Calculated properties

the iron gallium iodide FeGaI$_{6}$ in Cm, #8 was studied in HSE06+D3, where its net magnetic moment μ equals 0.62 μB per atom.
intermetallic Mo$_{3}$Ru$_{2}$Cu$_{3}$ in R32, #155 was studied in HISS, where its elastic constant C$_{33}$ equals 326.2 GPa, its elastic constant C$_{44}$ equals 69.46 GPa, its Poisson's ratio (Voigt–Reuss–Hill average) equals 0.338, its polycrystalline P-wave velocity equals 5.737 km s⁻¹, its isotropic aggregate V$_{S}$ equals 2.841 km s⁻¹ and its Debye temperature from elastic constants equals 397.1 K.
the sodium tin chloride NaSnCl$_{3}$ in Pm, #6 was studied in SevenNet-l3i5 (machine-learned potential), where its ΔH$_{f}$ equals -1.35 eV atom⁻¹.
Within DFT (LDA), MoSi2-type Ti$_{2}$Pd in I4/mmm, #139 is found to have a near-Fermi-level density of states (DOS, window half-width ≈ 0.2 eV) of 0.665 states/eV per atom and a Fermi velocity averaged over the Fermi surface of 4.001 10⁵ m/s.
Within PET-OMAD-S (machine-learned potential), wadsleyite-type Zn$_{2}$SiO$_{4}$ is found to have a volume of 9.9 Å3/atom. When it is measured, the volume is 9.90 Å³/atom (diffraction).
Within DFT-r2SCAN, wolframite InTaO$_{4}$ (+2% biaxial (010) strain at constant perpendicular cell length) is found to have a mean nearest-neighbour distance of 1.986 Å, a smallest first-neighbour distance of indium of 2.169 Å and a largest In–ligand distance in the first coordination shell of 2.256 Å.
Ta2TiBi in Cmcm was studied in DFT-r2SCAN, where its near-Fermi-level density of states (DOS, window half-width ≈ 0.2 eV) equals 0.763 states/eV per atom.
Within PET-OMAD-S (machine-learned potential), intermetallic Rh$_{6}$PdCu in C2, #5 is found to have a ΔH$_{f}$ of 0.06 eV atom⁻¹.
Au8Ag in I4/mmm was studied in DFT-r2SCAN, where its ρ equals 17.58 g/cm³.
antiperovskite Ca$_{3}$SnO in Pm$\bar{3}$m, #221 was studied in DFT-HSE06, where its volume equals 22.6 Å3/atom. In the lab, Ca3SnO (Pm-3m) shows a volume of 22.59 Å³/atom (diffraction).
Within r2SCAN+rVV10, InGa3P4 in P3m1 (-3% biaxial strain in the (10-10) plane) is found to have a c of 12.55 Å, a ρ of 4.537 g/cm³, a mean nearest-neighbour distance of 2.333 Å, a smallest first-neighbour distance of indium of 2.441 Å, a largest In–ligand distance in the first coordination shell of 2.485 Å and a perpendicular strain ε$_{⊥}$ along the (10$\bar{1}$0) normal of 1.951 %.
Within DFT-PBEsol, intermetallic Ta$_{2}$V$_{2}$CrRh in Cm, #8 is found to have a ΔH$_{f}$ of -0.15 eV atom⁻¹.
C$_{5}$H$_{12}$Cl$_{2}$N$_{2}$Pd in P2$_{1}$2$_{1}$2$_{1}$, #19 was studied in B3LYP, where its calculated smallest valence-to-conduction band gap at the same k-point equals 4.170 eV.
Within DFT-HSE06, ScBi2AlGaN5 in Cm is found to have a calculated band gap E$_{g}$ of 0.47 eV.
Lu$_{4}$Sb$_{2}$BiAs in R3m, #160 (R3m ordering, 30% unlike pairs) was studied in DFT-r2SCAN, where its volume equals 27.0 Å3/atom.
In$_{4}$Al$_{2}$P$_{5}$As in P3m1, #156 (-0.8% biaxial strain parallel to (0001)) was studied in PET-OMAD-S (machine-learned potential), where its volume equals 23.8 Å3/atom.
the platinum selenide Pt$_{2}$Se$_{3}$ in R$\bar{3}$m, #166 (-3% biaxial strain parallel to (0001)) was studied in rev-vdW-DF2, where its volume equals 19.9 Å3/atom.
Cr7Ge in Pm-3 was studied in DFT-r2SCAN, where its lattice parameter a equals 4.523 Å, its ρ equals 7.834 g/cm³ and its mean nearest-neighbour distance equals 2.285 Å.
Within DFT-PBEsol, the barium strontium titanium oxide BaSr$_{2}$Ti$_{3}$O$_{9}$ in P4/mmm, #123 is found to have a one-third of the trace of the high-frequency dielectric tensor of 6.511, an isotropically averaged refractive index n(λ → ∞) of 2.552 and a birefringence Δn (n$_{e}$ − n$_{o}$) of -0.001.
Within MS-B86bl, NbZn2Sn in P4/mmm is found to have a ΔH$_{f}$ of -0.05 eV atom⁻¹.
CdSc2HfO6 in P-6m2 was studied in SevenNet-0 (machine-learned potential), where its ΔH$_{f}$ equals -2.79 eV atom⁻¹.
intermetallic Ta$_{3}$PdIr$_{2}$ in P4/mmm, #123 was studied in MACE-MPA-0 (machine-learned potential), where its ΔH$_{f}$ equals -0.51 eV atom⁻¹.
intermetallic W$_{2}$Ir$_{3}$Ru$_{3}$ in P$\bar{3}$m1, #164 (same cell size and shape as Nb$_{2}$Ir$_{3}$Ru$_{3}$) was studied in DFT-PBEsol, where its elastic constant C$_{33}$ equals 646.6 GPa, its elastic constant C$_{44}$ equals 177.3 GPa, its Poisson's ratio (Voigt–Reuss–Hill average) equals 0.240, its polycrystalline P-wave velocity equals 5.738 km s⁻¹, its isotropic aggregate V$_{S}$ equals 3.354 km s⁻¹ and its Debye temperature from elastic constants equals 454.6 K.
Within DFT-r2SCAN, intermetallic ZrCu$_{2}$Sn in P6$_{3}$/mmc, #194 (-3.6% biaxial strain parallel to (0001)) is found to have a lattice parameter a of 4.142 Å, a c of 8.734 Å, a ρ of 8.626 g/cm³, a mean nearest-neighbour distance of 2.578 Å, a smallest first-neighbour distance of copper of 2.523 Å and a largest Cu–ligand distance in the first coordination shell of 3.106 Å.
intermetallic Mg$_{4}$LaAl$_{3}$ in P4/mmm, #123 (same cell size and shape as Mg$_{4}$LaGa$_{3}$) was studied in DFT-HSE06, where its calculated band gap E$_{g}$ equals 0.00 eV.
Within DFT-PBEsol, the barium titanium lead oxide BaTiPb$_{2}$O$_{6}$ in P4mm, #99 is found to have a ΔH$_{f}$ of -2.09 eV atom⁻¹.
Within DFT-r2SCAN, TaPt6Pb in Cmmm (P4/mmm order) is found to have a lattice parameter a of 5.683 Å, a length of lattice vector b of 5.684 Å, a c of 8.173 Å, a ρ of 19.61 g/cm³ and a mean nearest-neighbour distance of 2.773 Å.
Within r2SCAN+D3(BJ), the tin zinc selenide SnZnSe$_{2}$ in P3m1, #156 (P = 4 GPa) is found to have a volume strain ε$_{V}$ of -9.908 %.
Within DFT-PBEsol, BeCd3S2Se2 in R3m is found to have a Debye temperature from elastic constants of 226.0 K.
Within LAK, HfGeO$_{4}$ in Pmmn, #59 is found to have an electron effective mass m* of 0.33 m0.
the zirconium chromium aluminum carbide ZrCr$_{2}$AlC$_{2}$ in P6$_{3}$/mmc, #194 was studied in AM05, where its near-Fermi-level density of states (DOS, window half-width ≈ 0.4 eV) equals 0.659 states/eV per atom, its degree of spin polarisation around E$_{F}$ equals 32.56 % and its largest single-site spin moment (m$_{max}$) equals 1.510 μB.
Within r2SCAN-L, intermetallic Sc$_{6}$AlSn in P4/mmm, #123 (applied [001]–[100] shear of +1.5%) is found to have a calculated band gap E$_{g}$ of 0.00 eV.